compound	space group	case	theory	remark	volume per atom [Å^3/atom]	expt.
CoCu6Al7	P2/m	-0.75% biaxial strain in the (001) plane	DFT (r2SCAN)	-	12.6	-
SnPb2Si13 (tin lead silicide)	P-42m	-	GFN1-xTB (tight binding)	-	24.6	-
AgBC4PN3	R3m	ε_[11-20] = +2.4%, uniaxial	hybrid DFT (HSE06)	-	21.0	-
rubidium orthosilicate	P-1	ε_[100] = -3%, uniaxial	MACE-MPA-0 (machine-learned potential)	-	20.6	-
Pb2Hf2ZrO8 (lead hafnium zirconium oxide)	C2/m	under 20 GPa pressure	rSCAN	-	13.5	-
β-TeO2	Pbca	at 6 GPa	HSE06+D3	-	13.7	TeO2 (Pbca) at ambient pressure: volume = 15.36 Å³/atom (diffraction)
C10H18Br2N4S2Sn	P-1	ε_[010] = +1.2%, uniaxial	rVV10	doubtful: the cells may differ in a second way, such as a distortion that only some of them made, so their differences needn't come from the stated change	11.3	unstrained C10H18Br2N4S2Sn (P-1): volume = 11.75 Å³/atom (293 K, diffraction)
ZnSnGePAs	P1	(001) biaxial strain, ε = -1%	DFT-PBEsol	-	21.2	-
Ga7AlTe2Se6	P3m1	+1% uniaxial strain along [1-100]	r2SCAN+D3(BJ)	-	26.1	-
BeSiP2	Amm2	-	DFT-PBEsol	-	16.5	-
Ti2Si2WC5	P3m1	-	vdW-DF3-opt1	-	11.9	-
AgC5N6H3	P2_1/c	ε_[001] = +1.2%, uniaxial	r2SCAN+rVV10+SOC	-	10.2	unstrained AgC5N6H3 (P21/c): volume = 10.72 Å³/atom (273 K, diffraction)
MgFe2O3	C2/m	-	PET-OMat-S (machine-learned potential)	-	10.3	-
Na2ZrSeO6	R-3	-	DFT (r2SCAN)	-	11.0	-
BaRu2GeP	I4mm	-	r2SCAN-L	-	20.7	-
NbW3C4 (niobium tungsten carbide)	Fmm2	-	DFT-PBEsol	-	10.5	-